Crystal & Space group & Case & Theory & Remark & Result & experiment \\
\hline
Mg2Mn3AlSe8 & R-3m & - & MACE-MPA-0 (machine-learned potential) & - & formation energy from the elements -0.73 eV/atom & - \\
beta-Zr & - & - & DFT (PBE) & - & atomic volume 22.9 Å^3/atom & volume 23.72 Å³/atom (diffraction) \\
Hf3V4Fe3Si6 & P-62m & - & DFT (PBE) & - & maximum site-projected spin moment 2.030 Bohr magnetons & - \\
KSr2AsBr2 & P-6m2 & - & PBE+D3(BJ) & without LO-TO splitting & highest Γ-point phonon frequency 191 1/cm & - \\
ordered Sn0.25Si0.75O2 & C2/m & - & DFT (PBEsol) & - & minimum distance from Si to its nearest neighbors 1.764 Å; maximum first-shell bond length around silicon 1.882 Å & - \\
GeSiN2O & Cc & - & PBE0@PBE & - & calculated Eg (direct) 5.951 eV & - \\
MnFe2PdAs8 & P2/m & - & DFT (PBE) & - & atomic volume 16.3 Å^3/atom & - \\
WAs2 & C2/m & biaxially strained by -0.8% in the (010) plane & PET-OMat-S (machine-learned potential) & - & strain energy 1.908 meV per atom; average in-plane stress (σxx + σyy)/2 (tensile > 0) -2.216 GPa & - \\
Sc2GaN3 & P-6m2 & P3m1 atomic arrangement with 33% mixed pairs & PET-MAD-S 1.6 (machine-learned potential) & - & atomic volume 12.6 Å^3/atom & - \\
SnSi5Ge6 & P3m1 & - & PBE0 & - & calculated bandgap 0.77 eV & - \\
Ta2CrC2 & R-3m & - & PET-OMat-S (machine-learned potential) & - & K0 227 GPa & - \\
NaBiHf2O6 & P4mm & - & SevenNet-0 (machine-learned potential) & - & atomic volume 14.3 Å^3/atom & - \\
MgCl2 & Pnnm & - & GW (G₀W₀@PBE) & - & calculated Eg (direct) 7.427 eV & MgCl2 (R-3m): band gap 9.2 eV \\
Chevrel phase Mo6CaS8 & - & uniaxial strain ε = +1.6% along [0001] & GFN1-xTB (tight binding) & - & atomic volume 17.8 Å^3/atom & - \\
Co2VSi6 & P-3m1 & - & DFT (PBEsol) & - & DOS near EF (about ±0.2 eV) 0.391 states/eV per atom & - \\
PtNiSi4 & R-3m & - & WC & - & calculated bandgap 0.00 eV & - \\
SnWO5 & Pmma & under biaxial strain of -2.4% in the (001) plane, other dimensions fixed & rev-vdW-DF2 & - & mean nearest-neighbour (NN) spacing 1.883 Å; minimum distance from O to its nearest neighbors 1.709 Å; maximum first-shell bond length around oxygen 2.174 Å & - \\
SnMgSTe & R3m & -1.5% biaxial strain in the (0001) plane & rev-vdW-DF2 & - & atomic volume 25.1 Å^3/atom & - \\
Ga2NP & P3m1 & - & DFT (PBE) & - & K0 101 GPa & - \\
YErV2O8 & I-4 & - & DFT (PBEsol) & - & unit-cell edge length a 5.005 Å; lattice parameter c 11.08 Å; theoretical density 5.818 g/cm³; mean nearest-neighbour (NN) spacing 1.828 Å; minimum distance from Er to its nearest neighbors 2.333 Å; maximum first-shell bond length around erbium 2.347 Å & - \\
SrCaCd4P4 & C2/m & - & DFT (PBEsol) & - & effective mass of electrons 0.10 m_e & - \\
HfZr2Ti2N5 & Immm & biaxially strained by -0.5% in the (001) plane & DFT (PBEsol) & - & atomic volume 10.7 Å^3/atom & - \\
WPb2 & P6222 & - & DFT (PBE) & - & DOS near EF (about ±0.2 eV) 0.700 states/eV per atom & - \\
Pb2RuSnO6 & P4/mmm & - & DFT (PBEsol) & - & magnetic moment per atom 0.11 μB per atom & - \\